Simulation summary

α-Zn2V2O7 (C2/c) by PBEsol => εs 9.9 [measured: static permittivity 9.67 (polycrystal, microwave dielectric measurement)]
CsMg4Sb3 (P4/mmm) by PBEsol (remark: doubtful) => εs 15.0
BaSrCa2O2Te2 (P3m1) by PBEsol => εs 12.1
Al4InP3Se3 (Pmm2) by r2SCAN => εs 9.2
RbNaAsH (P3m1), in the unit cell of CsNaAsH by PBEsol (remark: doubtful) => εs 13.5
Be2Cd2ZnHgS6 (Cm), shear strain of +1.5% between the [100] and [010] directions by PBEsol (remark: doubtful) => εs 10.8
Sc2S3 (C2/m), -0.75% strain applied along the [010] axis by r2SCAN => εs 18.4
BaCaPH (P63mc) by r2SCAN => εs 12.1